Calculated properties

As measured, ScRuSi (Pnma) has a band gap of 0 eV (a metal, no gap). At the DFT-r2SCAN level, ScRuSi (P-62m) shows a computed band gap of 0.00 eV.

According to r2SCANh, Cu16Zn8Sn7MoS32 (Cm) has a computed band gap of 1.22 eV.

According to r2SCANh, Sr24ZrTi7O40 (I-4m2) has a computed band gap of 4.32 eV.

According to HSE06+D3, HgIn4As4Se (R3m) has a computed band gap of 0.44 eV.

At the G0W0 with spin-orbit coupling level, SrCa(CO3)2 (P21/m) shows a computed band gap of 8.08 eV.

According to r2SCANh, Bi16Mg7ScO48 (Fmmm) has a computed band gap of 0.00 eV.

At the r2SCAN+rVV10 level, Mg4CdSe5 (R3m) shows a computed band gap of 2.26 eV.

According to r2SCAN+rVV10, PdRh2Se4 (C2/m) has a computed band gap of 0.00 eV.

According to DFT-HSE06, Mg4HgS5 (R3m) has a computed band gap of 2.29 eV.

According to G0W0 with spin-orbit coupling, RbBiO2 (C2/c) has a computed band gap of 3.74 eV.

Measurements on Zn0.8Mg0.2O (alloy, wurtzite, P63mc) find an optical gap of 3.75 eV (film, 300 K, nominal composition, Mg fraction 0.1725 by EDX, Tauc plot of absorption). At the DD-r2SCANH with spin-orbit coupling level, MgZn4O5 (P3m1) shows a computed band gap of 3.77 eV.

According to DFT-HSE06, SnGe3O8 (P3221) has a computed band gap of 4.66 eV.

According to DFT-HSE06, pyrite-type CdS2 (Pa-3) has a computed band gap of 2.20 eV.

According to HSEsol, CuHg2GaSe4 (I-42m) has a computed band gap of 0.49 eV.

According to DFT-HSE06, Pd3GeP16F48 (R3m) has a computed band gap of 1.89 eV.

At the DD-RSH-CAM with spin-orbit coupling level, Zn2SiS4 (I-42m) shows a computed band gap of 4.84 eV.

At the HSEsol level, Cs16Cu15AuSe16 (C2/m) shows a computed band gap of 2.41 eV.

At the r2SCAN0 level, Sr23MgHf4O32 (Amm2) shows a computed band gap of 6.09 eV.

According to DD-r2SCANH with spin-orbit coupling, Ag3AsS4 (Pmn21) has a computed band gap of 1.67 eV.

At the r2SCAN+rVV10 level, FeTeSe (P213) shows a computed band gap of 0.30 eV.

At the DFT-HSE06 level, Rb3GeS3 (C2/m) shows a computed band gap of 3.30 eV.

According to DFT-HSE06, Pb15VS48 (P1) has a computed band gap of 0.64 eV.

At the PBE0 level, Mg2CdSe3 (Cc) shows a computed band gap of 3.47 eV.

At the DFT-HSE06 level, LaPS (Pnma) shows a computed band gap of 0.76 eV.

According to DFT-HSE06, MoSiO5 (C2/c) has a computed band gap of 3.70 eV.

When CdF2 (Fm-3m) is measured, the band gap is 8.0 eV (approximate). At the r2SCAN+rVV10 level, fluorite CdF2 shows a computed band gap of 3.77 eV.

According to DFT-HSE06, Cd4TeSe3 (Pmm2) has a computed band gap of 1.25 eV.

According to DFT-HSE06, Zn2SiSe4 (I-42m) has a computed band gap of 3.23 eV.

According to DFT-r2SCAN, Y6Co2In (Immm) has a computed band gap of 0.00 eV.

According to DFT-HSE06, AsTe2 (C2/m) has a computed band gap of 0.00 eV.

At the DFT-r2SCAN level, Th4GeSe3 (I4/mmm) shows a computed band gap of 0.00 eV.

At the DFT-HSE06 level, Cu2ZnSiSe2S2 (P1) shows a computed band gap of 2.44 eV.